First-principles data

compound, space group, system, theory, remark, result, experiment
anatase HfO2, I41/amd, -, r²SCAN, -, energy relative to the Pca21 structure 13.02 meV/atom, -
MnCo2Pt, P4/mmm, -, r²SCAN+SOC, -, magnetic moment 2.0 μB per atom, -
cubic intermetallic MgPd2Cu, Fm-3m, -, r²SCAN, -, formation energy -0.5 eV per atom, -
tetragonal intermetallic PdPtAgGa, I4/mmm, -2% biaxial strain in the (001) plane, MACE-MPA-0 (machine-learned potential), -, volume 16 Å³ per atom, -
rhombohedral magnesium cadmium zinc selenide (Mg2CdZnSe4), R3m, -, PBEsol+D3(BJ), -, electron effective mass 0.13 electron masses, -
tetragonal intermetallic CaAg5In, I-4m2, -, PET-OMAD-S (machine-learned potential), without LO-TO splitting, highest zone-center phonon 212 cm⁻¹, -
tetragonal intermetallic Pt3Cu, I4/mmm, -, HSE03, -, lowest optical phonon at the zone centre (negative if imaginary) -84.30 cm⁻¹, -
monoclinic sodium gold barium selenide (NaAuBaSe2), P2/c, -, MACE-MPA-0 (machine-learned potential), -, volume 31 Å³ per atom, -
trigonal lead magnesium sulfide (Pb2MgS3), P-3m1, -, GGA-PBEsol, -, elastic constant C13 49.47 GPa; elastic constant C33 104.5 GPa; elastic constant C44 45.64 GPa; Poisson's ratio (Hill average) 0.285; longitudinal speed of sound in a polycrystal 4.100 km/s; transverse speed of sound in a polycrystal 2.248 km/s, -
rhombohedral cesium lithium scandium bromide (CsLi2ScBr6), R-3, -, GGA-PBEsol, -, shear modulus (Hill average) 7.03 GPa; Young's modulus (Hill average) 18.00 GPa; elastic constant C11 30.10 GPa; elastic constant C12 9.27 GPa; elastic constant C13 6.01 GPa, -
orthorhombic indium gold antimonide (InAu2Sb), Pmmm, -, DFT-LDA, -, computed band gap 0.0 eV, -
orthorhombic calcium platinum oxide (Ca2PtO4), Cmmm, -, RPA@r²SCAN, -, formation energy -2.2 eV per atom, -
WVMo2S8, P-6m2, -, rVV10, -, magnetic moment 0.1 μB per atom, -
LaCuOS, Cmme, -, GGA-PBEsol, -, volume 18 Å³ per atom, LaCuOS (P4/nmm): volume = 17.00 Å³/atom (diffraction)
WS3, Im-3, -, HSE, -, computed band gap 0.0 eV, -
orthorhombic strontium tin oxide (SrSnO3), Imma, -, AK13, -, mean electronic relative permittivity 3.776; long-wavelength refractive index (mean over directions) 1.943, -
tetragonal HgZn4STe4, I-4, -, DFT-LDA, -, computed band gap 0.6 eV, -
PbFCl-type LaSeF, P4/nmm, -, r²SCAN+D3(BJ), -, formation energy -3.4 eV per atom, -
orthorhombic Sc2S2Te, Immm, +3% biaxial strain in the (100) plane, M08-HX, -, computed band gap 3.8 eV, -
rhombohedral Pb4CdSTe4, R-3m, +1% uniaxial strain along [1-100], HSE, -, computed band gap 0.9 eV, -
tetragonal intermetallic OsGa3, P42/mnm, "+2.4% biaxial strain in the (001) plane, other dimensions held", PET-OMat-S (machine-learned potential), -, "energy relative to the unstrained cell 17.93 meV/atom; mean in-plane stress, positive in tension 6.125 GPa", -
ScTi2Al4, I4/mmm, -, r²SCAN, -, density of states within about 0.2 eV of the Fermi level 0.841 states/eV per atom, -
triclinic InGa5N4As2, P1, -, PET-OMat-S (machine-learned potential), -, volume 16 Å³ per atom, -
Cd2Hg2SeS2Te, Pm, "+2% uniaxial strain along [010], other dimensions held", GGA-PBEsol, -, "energy relative to the unstrained cell 2.527 meV/atom; uniaxial stress, positive in tension 1.429 GPa", -
tetragonal intermetallic Ti4NbCo5, P4/mmm, at 3 GPa, r²SCAN, -, magnetic moment 0.5 μB per atom, -
Cd5SSe4, R3m, -, GGA-PBEsol, -, volume 27 Å³ per atom, -
trigonal GeSiC, P3m1, -3% uniaxial strain along [0001], r²SCAN, -, lowest optical phonon at the zone centre (negative if imaginary) 88.70 cm⁻¹, -
A15 V3Si, -, -2% uniaxial strain along [110], MS-PBEl, -, "density of states within about 0.2 eV of the Fermi level 1.395 states/eV per atom; energy relative to the unstrained cell 1.146 meV/atom; uniaxial stress, positive in tension -2.648 GPa", -
orthorhombic calcium zinc aluminum silicide (CaZn2AlSi), Imm2, -, r²SCAN, -, "density of states within about 0.2 eV of the Fermi level 0.191 states/eV per atom; Drude plasma energy (mean over directions) 4.843 eV; resistivity times mean free path, ρλ (mean over directions) 19.56 10⁻¹⁶ Ω m²", -
L21 TiCo2Sn, -, -, BLYP, -, lowest optical phonon at the zone centre (negative if imaginary) 175.4 cm⁻¹, -
cubic titanium manganese rhodium germanide (TiMnRhGe), F-43m, -, r²SCAN, -, lowest optical phonon at the zone centre (negative if imaginary) 215.0 cm⁻¹, -
InScO3, P63/mmc, on the lattice of InGaO3, DFT-LDA, -, shear modulus (Hill average) 65.33 GPa; Young's modulus (Hill average) 181.2 GPa; elastic constant C11 384.1 GPa; elastic constant C12 291.4 GPa; elastic constant C13 175.7 GPa, -